Calculated properties

monoclinic InN₄SbSr₂ (C2/m); PBE; theoretical band-gap energy 0.50 eV
CoNiB2 (Amm2), (010) surface, 4.4 Å film; LDA; theoretical band-gap energy 0.00 eV
Cd5S4Se (R3m); r2SCAN; theoretical band-gap energy 1.18 eV
trigonal SSeZr (P3m1), freestanding sheet, 1-layer; HSE06@PBE; theoretical band-gap energy 1.62 eV [measured: bulk SSeZr (alloy, P-3m1): band gap 1.32 eV (optical absorption)]
trigonal GeSi (P-3m1), (11-20) slab, H-terminated 5.9 Å slab; PBE; theoretical band-gap energy 1.93 eV [measured: Si0.5Ge0.5 (alloy, amorphous): optical gap 1.43 eV (film, hydrogenated a-Si,Ge:H, about 50 at.% Ge, magnetron sputtered, Tauc plot)]
MnP (manganese phosphide), (100) slab, around 8 Å in thickness; PBE; theoretical band-gap energy 0.00 eV
hexagonal zinc selenide, (10-10) slab, 14.0 Å thin film; PBE+D3(BJ); theoretical band-gap energy 1.54 eV [measured: bulk ZnSe (wurtzite, P63mc): band gap 2.8 eV]
monoclinic Br₄CdHg (C2/m), freestanding sheet, 2-layer slab; HSE06@PBE; theoretical band-gap energy 3.12 eV
trigonal C₃MoSi₃W₅ (P31m); SCAN; theoretical band-gap energy 0.00 eV
zinc blende silicon carbide, (110) slab, H-terminated 9.2 Å slab; HSE06@PBE; theoretical band-gap energy 2.97 eV [measured: bulk SiC (cubic 3C zincblende, F-43m): band gap 2.4 eV]
beta-gallium oxide, (100) slab, 11.9 Å thin film; HSE06@PBE; theoretical band-gap energy 3.97 eV [measured: bulk Ga2O3 (β, C2/m): optical gap 4.7 eV (single crystal, (100) face, UV transmission)]
monoclinic O₅TaV (P2₁/m), (010) slab, 5.6 Å thin film; PBEsol; theoretical band-gap energy 2.08 eV
rhombohedral Bi₂SSeTe (R3m), freestanding sheet, 1-layer; RPBE+D3; theoretical band-gap energy 1.03 eV
MgZnSe2, (11-20) film, about 8 Å thick, with Te for the outermost Se; HSE06@PBE; theoretical band-gap energy 3.28 eV
Hg3Zn2CdS3Se3 (P31m), (10-10) surface, 18.5 Å film; LDA; theoretical band-gap energy 0.78 eV
rhombohedral AgBiLiNbO₆ (R3); HSE06@PBE; theoretical band-gap energy 1.24 eV